Calculated properties

HSEsol run on Na2Li2Sr2CaSi2N6 in Cm finished: calculated Eg^dir = 3.56 eV, calculated band gap including spin-orbit coupling = 3.35 eV, D_calc = 3.47 g/cc, energy relative to the most stable decomposition products = 96 meV atom⁻¹
HSE run on α-LiMgN in F-43m finished: calculated Eg^dir = 3.70 eV, D_calc = 2.48 g/cc, energy relative to the most stable decomposition products = -71 meV atom⁻¹ [experiment: LiMgN (alloy, Fm-3m): band gap 3.3 eV; LiMgN (antifluorite type): density 2.41 g/cm³]
HSE run on SrBiTiO3F3 in Pc finished: calculated Eg^dir = 4.75 eV
HSEsol run on S4O11 in P1 finished: calculated Eg^dir = 4.17 eV, D_calc = 2.02 g/cc, energy relative to the most stable decomposition products = 26 meV atom⁻¹
HSE run on BiSc(BO3)2 in R-3 finished: calculated Eg^dir = 5.31 eV
HSE run on Sr4IrO6 in R-3c finished: calculated Eg^dir = 1.44 eV
HSE run on RaSnO3 in P63/mmc finished: calculated Eg^dir = 2.90 eV, calculated band gap including spin-orbit coupling = 2.82 eV
HSE run on Sr2InAlO5 in Ima2 finished: calculated Eg^dir = 3.39 eV
HSE run on rutile SnO2 finished: calculated Eg^dir = 2.84 eV, calculated band gap including spin-orbit coupling = 2.85 eV [experiment: band gap 3.5 eV (rutile), band gap 3.5 eV (approximate)]
HSE run on SrY2Si3O10 in P-1 finished: calculated Eg^dir = 6.95 eV, calculated band gap including spin-orbit coupling = 6.82 eV
HSE run on Na2MgSnSe4 in I-42m finished: calculated Eg^dir = 2.74 eV
r2SCAN+rVV10 run on NaLi3Mg4Sb4 in P-43m finished: calculated Eg^dir = 1.53 eV
HSE run on Ru2O2F5 in P-1 finished: calculated Eg^dir = 1.23 eV
HSE run on BaGeSiO5 in Pna21 finished: calculated Eg^dir = 5.85 eV, D_calc = 4.13 g/cc, energy relative to the most stable decomposition products = 21 meV atom⁻¹
HSE run on Sn2W8Se11S12 in P-3 finished: calculated Eg^dir = 1.20 eV
HSE run on Th3SbN3 in C2/m finished: calculated Eg^dir = 1.38 eV
HSE run on LaYO3 in R-3 finished: calculated Eg^dir = 4.78 eV, calculated band gap including spin-orbit coupling = 4.76 eV, D_calc = 5.54 g/cc, energy relative to the most stable decomposition products = 33 meV atom⁻¹
HSE run on SrMgGe in Pnma finished: calculated Eg^dir = 0.41 eV, calculated band gap including spin-orbit coupling = 0.35 eV
HSE run on Sc2Sn3Br12 in P21/m finished: calculated Eg^dir = 3.40 eV, calculated band gap including spin-orbit coupling = 3.32 eV
HSE run on Mg5Cd3Hf4O16 in Pm finished: calculated Eg^dir = 4.11 eV
HSE run on α-SeO2 finished: calculated Eg^dir = 5.43 eV
HSE run on In2Ga3O6(AsO4) in P-3 finished: calculated Eg^dir = 2.85 eV, calculated band gap including spin-orbit coupling = 2.62 eV
HSE run on InGaO3 in Pna21 finished: calculated Eg^dir = 3.31 eV, D_calc = 6.47 g/cc, energy relative to the most stable decomposition products = 42 meV atom⁻¹ [experiment: InGaO3 (β-Ga2O3 type, C2/m): band gap 3.3 eV (approximate)]
HSE run on SrGd3YSi3O13 in P63 finished: calculated Eg^dir = 6.44 eV
r²SCAN run on In3AlN4 in Pmn21 finished: calculated Eg^dir = 0.99 eV
HSE run on ZnBe(CN2)2 in I212121 finished: calculated Eg^dir = 5.52 eV
HSE run on Bi2OS2 in P4/nmm finished: calculated Eg^dir = 1.31 eV, calculated band gap including spin-orbit coupling = 0.69 eV [experiment: optical gap 0.99 eV (from a Tauc plot that assumes a direct transition, at an unstated temperature, by diffuse reflectance, on a powder)]
HSE run on PbSbF7 in P21/c finished: calculated Eg^dir = 5.61 eV
HSE run on GaAsO3 in P6322 finished: calculated Eg^dir = 5.03 eV
HSE run on TlPa3O8 in R-3m finished: calculated Eg^dir = 2.84 eV
HSE run on Na2Cd3SnO6 in C2/m finished: calculated Eg^dir = 2.40 eV, calculated band gap including spin-orbit coupling = 2.27 eV
HSE run on CaMgS2 in R-3m finished: calculated Eg^dir = 4.77 eV